Calculated properties

formula & space group & system & measured & theory & remark & result \\
\hline
TaFe2Al & No. 123 & - & - & BLYP & - & calculated HOMO-LUMO gap 0.000 eV \\
AlInGa2PSb3 & No. 6 & - & - & LDA & doubtful: it includes the strain energy of another functional's geometry & enthalpy of mixing ΔH_mix from the Amm2 end members In2Ga2PSb3 and Al2Ga2PSb3 5.361 meV atom⁻¹ \\
CaAgBi & No. 36 & Cd(Ag), substitution level 1/8 & - & HSE06 & doubtful: it includes the strain energy of another functional's geometry & ΔE_sub 0.81 eV \\
CmO2 & Fm-3m & In substituting for Cm, 1 in 8 & - & PBEsol & doubtful & DOS near E_F (about ±0.4 eV) 0.610 states/eV per atom; spin polarization ratio near the Fermi energy 99.99 % \\
ordered InP0.5As0.5 & No. 29 & - & - & GAM & doubtful: it includes the strain energy of another functional's geometry & ΔH_f 0.10 eV atom⁻¹ \\
Sc2VNi9 & P4/mmm & Zr substituting for V, 1 in 4 & - & HSE06 & - & ΔE_sub -0.99 eV \\
Ba2AuSe & No. 59 & - & - & PET-OMat-S (machine-learned potential) & - & bulk modulus B_0 29 GPa \\
LiTaCoGa & F-43m & - & - & r2SCAN+rVV10 & - & m_h* (harmonic average over directions) 0.487 m0 \\
ZrTi2Nb2N5 & I4mm & (110) surface, 8.7 Å film & - & PET-OMAD-S (machine-learned potential) & - & surface formation energy 1.11 J/m^2 \\
Zr2Zn3Al3 & No. 47 & neutral Zr(Zn) (next to 4 Al, 4 Zn and 4 Zr), supercell of 32 atoms & - & PBEsol & - & DOS near E_F (about ±0.4 eV) 0.381 states/eV per atom \\
BaAu5 & No. 191 & - & volume 21.23 Å³/atom (diffraction) & PBEsol & - & V/N 22.4 A^3/atom \\
Ti6Ir5 & Cmmm & neutral Ir interstitial, 33-atom cell & - & r2SCAN & - & DOS near E_F (about ±0.4 eV) 0.786 states/eV per atom \\
CsKRb2Ca4As4 & I4mm & - & - & PBEsol & - & ΔH_f -0.85 eV atom⁻¹ \\
Y3IrPd2Al3 & No. 157 & Au(Pd), substitution level 1/6 & - & PET-MAD-S 1.6 (machine-learned potential) & - & ΔE_sub 0.02 eV \\
L12 Pt3Sn & No. 221 & (311) facet, 7.2 Å thick layer & - & LDA & doubtful: it includes the strain energy of another functional's geometry & surface formation energy 1.90 J/m^2 \\
SrPdP & No. 109 & Cl(P), substitution level 1/10 & - & r2SCAN & - & ΔE_sub -0.74 eV \\
ilmenite-type CaSnO3 & - & Pd(Ca), substitution level 1/6 & undoped CaSnO3 (R-3): band gap 4.4 eV (powder, optical absorption) & HSE06 & - & calculated maximum gap around the Fermi energy 3.120 eV; calculated HOMO-LUMO gap 3.120 eV; total spin magnetic moment of the cell 2 μ_B; maximum site-projected spin moment 1.420 μ_B \\
NbAu2 & No. 191 & In(Au), substitution level 1/18 & - & r2SCAN & - & DOS near E_F (about ±0.4 eV) 0.519 states/eV per atom \\
La4Ni3Sb8 & No. 42 & Ga(Sb) (site 3 of 3), substitution level 1/16 & - & r2SCAN & - & unit-cell edge length a 8.845 Å; cell length b 8.789 Å; lattice parameter c 20.02 Å; average distance from the dopant site to its 3 nearest neighbors 2.344 Å; relative change in volume per atom -0.596 % \\
TiCuAl & P-6m2 & (11-20) surface, 6.3 Å film & - & vdW-DF-C09 & doubtful: it includes the strain energy of another functional's geometry & surface formation energy 2.32 J/m^2 \\
CeS2 & No. 225 & - & - & PBEsol & - & longitudinal sound speed in the polycrystalline material 4.785 km/s; isotropic aggregate V_S 2.129 km/s; Debye temperature from elastic constants 253.2 K \\
CsAgBr2Cl & No. 139 & neutral Br(Ag) (4-fold site), 30-atom supercell, referenced to the pure elements & - & SCAN & doubtful: it includes the strain energy of another functional's geometry & defect formation energy 1.50 eV \\
PtAu4Ag4 & No. 139 & (001) facet, 6.2 Å thick layer & - & PBEsol & - & surface formation energy 1.27 J/m^2 \\
Ba2SrMg & No. 123 & (110) facet, 15.3 Å thick layer & - & r2SCAN & doubtful: the differences between the cells may be largely numerical noise or rounding & vacuum work function 2.50 eV \\
MgInAl & No. 129 & - & - & r2SCAN & doubtful & DOS near E_F (about ±0.4 eV) 0.440 states/eV per atom \\
GdCo2B2 & No. 139 & - & - & PET-OMat-S (machine-learned potential) & - & ΔH_f -0.55 eV atom⁻¹ \\
anti-NiAs-type NbN & - & Ag(Nb), substitution level 1/18 & - & r2SCAN & - & DOS near E_F (about ±0.4 eV) 0.242 states/eV per atom \\
BaGa4 & No. 139 & Pb(Ga) (4-fold site), substitution level 1/20 & - & r2SCAN & - & DOS near E_F (about ±0.4 eV) 0.245 states/eV per atom \\
CsAsF4 & No. 5 & (100) facet, 11.4 Å thick layer & - & HSE06 & - & calculated E_g 6.20 eV \\
MgPdAu6 & No. 139 & - & - & EAM (force field) & - & bulk modulus B_0 146 GPa \\
SrPt2Zn4 & P42/mnm & (100) surface, 11.5 Å film & - & optB88-vdW & doubtful: it includes the strain energy of another functional's geometry & surface formation energy 1.63 J/m^2 \\
W5Mo2 & No. 166 & neutral W(Mo), 28-atom supercell, W-rich conditions & - & PET-OMat-S (machine-learned potential) & - & defect formation energy 0.00 eV \\